First-principles data

CaPd2Sb in Pnma, (100) surface, 11.3 Å film by r²SCAN => electronic density of states near the Fermi level (within about 0.2 eV) 0.535 states/eV per atom
monoclinic Mn₃Pt₅ in P2/m, #10, neutral missing manganese atom (VMn) (next to 2 Mn and 10 Pt), 32-atom supercell, Mn-rich conditions by PBEsol => defect formation enthalpy ΔHf 2.01 eV
Nb2PtSi2 in C2/m by r²SCAN => lattice constant a 10.16 Å, b lattice parameter 3.748 Å, cell parameter along the c axis 9.325 Å
hexagonal KCuTe (112̄0) in P6̄m2, #187, t_film = 11.0 Å by HISS => theoretical electronic band gap 2.45 eV
orthorhombic CdZn₄SeTe₄ in Imm2, #44 by PET-OMat-S (machine-learned potential) => lowest q = 0 optical phonon frequency ν_opt (minus sign if imaginary) 38.74 cm-1
monoclinic lutetium vanadate (LuVO₄) in C2/c, #15, scandium substituting for lutetium (Sc_Lu), site fraction 1/4 by r²SCAN => theoretical width of the largest electronic gap close to EF 2.845 eV, theoretical HOMO-LUMO energy gap ΔEHL 2.845 eV [experiment: undoped LuVO4 (I41/amd): band gap 3.79 eV (normal-incidence reflectance maximum)]
rhombohedral ZnAlAsSe in R3m, #160, antimony substituting for selenium (SbSe), site fraction 1/7 by WC (remark: doubtful) => net spin magnetisation per cell 0.000 μ_B, largest on-site spin moment 0.000 μ_B
tetragonal SrNiGa₃ (100) in I4mm, #107, t_film = 10.7 Å by v2-sregTM (remark: doubtful) => electronic density of states near the Fermi level (within about 0.2 eV) 0.590 states/eV per atom